Simulation summary

Calculations on RuPtZnAl in F-43m, No. 216 with vdW-DF yield a wavenumber of the lowest-lying optical phonon at the Brillouin zone centre (negative if imaginary) of 149.2 cm^-1.

With GGA-PBEsol, we obtain for Rh3MgIn2 in P-3m1, No. 164 a volume per atom of 15.7 Å^3/atom.

With r²SCAN, we obtain for Li2SrS2 in P-3m1, No. 164 a theoretical lowest direct band-gap energy E_dir of 4.257 eV.

Calculations on cubic spinel zinc orthogermanate in Fd-3m, No. 227 with r²SCAN+D3(BJ)-ATM yield a static dielectric constant ε_0 of 11.7. Experiment gives Zn2GeO4 (R-3) a static permittivity of 7.02 (polycrystal, infrared dispersion analysis).

With MS2, we obtain for Ga3In2N4Sb in Imm2 a density of electronic states g(E) within roughly 0.2 eV on either side of the Fermi level of 0.119 states/eV per atom.

With r²SCAN+D3(BJ)-ATM, we obtain for NbVO5 in Ama2, No. 40 ((001) in-plane biaxial strain of +3.6%) (remark: without LO-TO splitting) a highest phonon wavenumber at q = 0 (without LO–TO splitting) of 1048 cm^-1.

Calculations on NaAgIn2Se3Te in P1 with GGA-PBEsol yield a hole effective mass (harmonic mean over directions) of 0.216 m_0, a Voigt–Reuss–Hill shear modulus of 9.70 GPa, an aggregate Young's modulus Y (VRH) of 26.13 GPa, a highest Γ-point phonon frequency of the simulation cell of 214.1 cm^-1, a Poisson's ratio ν_H in the Hill approximation of 0.347 and a longitudinal sound velocity v_l (polycrystalline) of 2.868 km s⁻¹.

With GGA-PBEsol, we obtain for ScPtCu in Cmcm, No. 63 a room-temperature resistivity of 21.5 μΩ·cm.